DFT results

α-aluminium arsenate by r2SCAN+rVV10 → volume 13.3 Å³/atom [measured: volume 13.66 Å³/atom (diffraction)]
interface of CaZrO₃ with LaSc₀.₅Al₀.₅O₃, (001) orientation, at the in-plane lattice constant of SrTiO₃ by a dielectric-dependent hybrid + spin-orbit coupling (remark: this method failed a lab check: barrier for electrons) → electron barrier from the first layer into the second 0.660 eV
α-SrUO₄(011̄2) covered by trigonal Nd₂O₂Se(0001) by r2SCAN+rVV10 → work of separation 1.73 J/m², shortest distance across 2.36 Å, interface dipole -0.151 eV
Mg2ZnAs2 in P3m1 by r²SCAN → calculated least direct gap 1.20 eV